DFT results

Within revTPSS, Cd₅ZnS₆ [P3m1, no. 156] (-0.5% biaxial strain in the (0001) plane) is found to have a calculated lowest direct band-gap energy E_dir of 1.388 eV.
half-Heusler ThNiSn was studied in r²SCAN (remark: without LO-TO splitting), where its highest-frequency Γ mode without LO–TO splitting equals 153 cm-1.
PbCdSe2 [Pmn21] was studied in GGA-PBEsol, where its length of lattice vector a equals 4.032 Å, its unit-cell parameter b equals 7.241 Å, its length of lattice vector c equals 7.194 Å, its D_calc equals 7.551 g/cc and its nearest-neighbor distance averaged over all atoms equals 2.819 Å.
GdPt₃ [Pm3̄m, no. 221] was studied in GGA-PBEsol, where its D_calc equals 18.15 g/cc, its nearest-neighbor distance averaged over all atoms equals 2.885 Å, its length of lattice vector a equals 4.080 Å and its ⟨dNN⟩ (Pt site, 12-fold coordination) equals 2.885 Å. Experiment gives it a = 4.091 Å (diffraction).
Rb₄ZnPAs [R3m, no. 160] was studied in r²SCAN, where its calculated lowest direct band-gap energy E_dir equals 1.160 eV.
Pb₂HfTiO₆ [P4/mmm, no. 123] was studied in HSE, where its calculated electronic band gap equals 2.85 eV.
Within PBEsol+U, Ca₂LaFeO₆ [R3̄, no. 148] (on the lattice of Sr2LaFeO6) is found to have a largest local spin magnetic moment μ_spin of 2.941 μB.
Within r²SCAN+SOC, copper antimony ditelluride [R3̄m, no. 166] is found to have a heat of formation of 0.01 eV per atom.